InB4Ge (space group Pmmm) by DFT (PBEsol) → theoretical band gap 0.0 eV
cubic mercuric fluoride by revPBE+D3 → theoretical band gap 1.4 eV
fluorite calcium fluoride, ε_biax = +1% in the (001) plane, all other strains zero by DFT (PBEsol) → theoretical band gap 6.8 eV [experiment: unstrained CaF2 (Fm-3m): band gap = 12.1 eV (bulk)]
ordered Ge0.25Si0.75O2 (space group Cmmm) by PW91 → theoretical band gap 3.6 eV
Sc4IrCuZn2 (space group R-3m) by optB88-vdW → theoretical band gap 0.0 eV
Cd3ZnS3Se (space group Pm), +0.75% axial strain in the [010] direction by HSE06 hybrid DFT → theoretical band gap 2.2 eV
SnZnO2 (space group P4mm), pressure: 2 GPa by PBE+D3(BJ) → theoretical band gap 1.0 eV
Sn3SeTe2 (space group C2/m), +1.6% axial strain in the [010] direction by DFT (PBEsol) → theoretical band gap 0.0 eV
YSc2Al2N5 (space group Imm2) by PBEsol0 → theoretical band gap 2.2 eV
PdFe2 (space group Fmmm) by AM05 → theoretical band gap 0.0 eV
W2MoO9 (space group P-3m1), ε_biax = +2.4% in the (11-20) plane, all other strains zero by DFT (PBEsol) → theoretical band gap 0.3 eV
HfZrSiGeO8 (space group I-4m2) by HSE06@PBE → theoretical band gap 7.1 eV
B3Al3N5P (space group P3m1) by rev-vdW-DF2 → theoretical band gap 0.4 eV
tantalum dioxybromide (space group P4/mmm) by GW (G0W0 from PBE) → theoretical band gap 2.1 eV
Cd2AsBr, isolated sheet by DFT (PBE) → theoretical band gap 0.0 eV
IrAu (space group Pm-3m) by DFT (PBEsol) → theoretical band gap 0.0 eV
K3TaNb2O9 (space group P4/mmm), [001], [110] shear strain component = +3.38% by HSE06@PBE (remark: doubtful: the step to a band edge, which was taken from another method's bands, may not hold here) → theoretical band gap 3.4 eV
Au4In7Sb (space group Amm2) by r2SCAN meta-GGA → theoretical band gap 0.0 eV
alpha-cadmium sulfate (space group Pmn21), +3% equibiaxial strain in (100) by HSE06@PBE → theoretical band gap 4.9 eV
MnP2O7 (space group P63/m), ferromagnetic by DFT-LDA → theoretical band gap 1.7 eV
wurtzite zinc telluride (space group P63mc) by LAK → theoretical band gap 1.8 eV [experiment: ZnTe (P63mc): band gap = 2.3 eV (nanostructure, micro-photoluminescence of single nanowires at room temperature)]
Ti2GeO6 (space group C222) by HSE06 hybrid DFT → theoretical band gap 5.3 eV
GeBi2Se2Te2, sheet by HSE06@PBE → theoretical band gap 1.2 eV
rutile tin dioxide by HSE06@PBE → theoretical band gap 2.7 eV [experiment: band gap = 3.5 eV (approximate)]